DFT results

Calculations on PbTa5C3Ge3 in P3m1 with r2SCAN yield a unit-cell parameter a of 3.256 Å, a lattice parameter c of 23.85 Å, a calculated density of 10.36 g/cm³ and an average nearest-neighbor distance of 2.282 Å.
With PET-OMat-S (machine-learned potential), we obtain for Pb$_{2}$MgSe$_{3}$ in Immm an enthalpy of formation of -0.74 eV/atom.
With r2SCAN, we obtain for ordered Mg$_{0.25}$Hg$_{0.75}$S$_{0.5}$Se$_{0.5}$ in R3m (biaxial ε$_{∥}$ = +1%, (0001) plane) a R(589 nm) of 24.83 %, a refractive index n (λ = 589 nm) of 2.850, an absorption index k at 589 nm of 0.585, a refractive index n (λ = 193 nm) of 2.261 and an absorption index k at 193 nm of 1.555.
With MACE-MPA-0 (machine-learned potential), we obtain for WNb2Ge2Si4 in C2/m (+3% uniaxial strain along [001]) an elastic strain energy of 15.60 meV per atom and an axial stress under uniaxial loading (tensile positive) of 11.25 GPa.
With SevenNet-l3i5 (machine-learned potential), we obtain for CrZn$_{12}$ in Im$\bar{3}$ (remark: not the ground state) a G$_{H}$ of 12.43 GPa, a Young's modulus (Voigt–Reuss–Hill average) of 35.10 GPa, an elastic constant C$_{11}$ of 74.36 GPa, an elastic constant C$_{12}$ of 62.43 GPa, an elastic constant C$_{44}$ of 20.23 GPa and a ν$_{VRH}$ of 0.412.
With MS-B86bl, we obtain for NdIrSb in I4$_{1}$md a density of states within about 0.2 eV of the Fermi energy of 0.541 states/eV per atom, a near-E$_{F}$ spin polarization of 21.93 % and a highest spin magnetic moment among all atomic sites of 2.792 μB.
With HSE06, we obtain for Cu$_{2}$AlBS$_{4}$ in C2 a strong-absorption onset (α = 10 μm⁻¹) of 4.167 eV, a R(589 nm) of 18.46 %, a refractive index n (λ = 589 nm) of 2.506, an absorption index k at 589 nm of 0.000, a refractive index n (λ = 193 nm) of 2.512 and an absorption index k at 193 nm of 1.345.
With PET-OMat-S (machine-learned potential), we obtain for CrCo2PdN in P4/mmm (+1.6% uniaxial strain along [001]) a cell volume per atom of 11.2 Å3/atom.
Calculations on PdSe$_{2}$ in Pnnm with r2SCAN yield a cell volume per atom of 20.8 Å3/atom. Measurements on PdSe2 (Pbca) find a volume of 21.20 Å³/atom (diffraction).
Calculations on BaSrO2 in P-6m2 (-1% uniaxial strain along [11-20]) with PET-MAD-S 1.6 (machine-learned potential) yield a cell volume per atom of 18.6 Å3/atom.
Calculations on FeAgO$_{4}$ in I$\bar{4}$ (biaxially strained by +1.6% in the (100) plane, cell otherwise fixed) with r2SCAN+rVV10 yield a calculated energy gap of 0.00 eV.
Calculations on LiAlSe2 in I-42d (-0.8% uniaxial strain along [100]) with PBEsol yield a calculated energy gap of 2.92 eV. In the lab, unstrained LiAlSe2 (Pna21) shows a band gap of 3.6 eV (powder, optical band gap).
With HSE06, we obtain for ordered Cs$_{0.5}$Rb$_{0.5}$Ag$_{3}$Te$_{2}$ in C2/m (+0.8% axial strain in the [001] direction) a unit-cell parameter a of 18.00 Å, a unit-cell parameter b of 6.139 Å, a lattice parameter c of 10.75 Å, a calculated density of 4.772 g/cm³, an average nearest-neighbor distance of 2.874 Å and a minimum distance from Ag to its nearest neighbors of 2.666 Å.
With HSE06, we obtain for HfSc$_{2}$Pt$_{2}$Ag$_{3}$ in Amm2 (at a pressure of 20 GPa) a density of states within about 0.2 eV of the Fermi energy of 0.417 states/eV per atom.
With PBEsol, we obtain for NbMoInC in P$\bar{3}$m1 an enthalpy of formation of -0.29 eV/atom.
Calculations on MnRhP in P$\bar{6}$2m with PBEsol+DMFT yield a maximum PM-phase persistent d-shell moment of 3.250 μB and a max. d-shell μ$_{inst}$ of 3.466 μB.
Calculations on Ba$_{2}$Sr$_{4}$N$_{3}$H$_{3}$ in C2/m (biaxial ε$_{∥}$ = +0.5%, (010) plane) with r2SCAN+rVV10 (remark: doubtful) yield a hole effective mass m$_{h}$* harmonically averaged over directions of 1.858 m₀.
Calculations on ordered ZnS$_{0.625}$Se$_{0.25}$Te$_{0.125}$ in P3m1 with PBE0 yield a strong-absorption onset (α = 10 μm⁻¹) of 4.447 eV, a R(589 nm) of 17.03 %, a refractive index n (λ = 589 nm) of 2.405, an absorption index k at 589 nm of 0.016, a refractive index n (λ = 193 nm) of 3.071 and an absorption index k at 193 nm of 1.290.
With r2SCAN, we obtain for PdAu6Al in I4/mmm a cell volume per atom of 16.8 Å3/atom.
With r2SCAN, we obtain for chalcopyrite AgAlSe2 in I-42d a B$_{0}$ of 60 GPa.
With r2SCAN+rVV10, we obtain for BaZrN$_{2}$ in P4/nmm (-1.5% axial strain in the [001] direction) (remark: doubtful) an effective mass of electrons of 0.31 m₀.
Calculations on Sc$_{5}$RhPd$_{4}$ in P4/mmm with PBEsol yield a cell volume per atom of 17.2 Å3/atom.
With LDA, we obtain for Sn$_{3}$Cu$_{2}$AgS$_{8}$ in R$\bar{3}$m (keeping the Ti$_{3}$Cu$_{2}$AgS$_{8}$ lattice) a density of states within about 0.4 eV of the Fermi energy of 0.291 states/eV per atom.
Calculations on PbZn4Te5 in R-3m (at 4 GPa) with BLYP yield a density of states within about 0.2 eV of the Fermi energy of 0.269 states/eV per atom.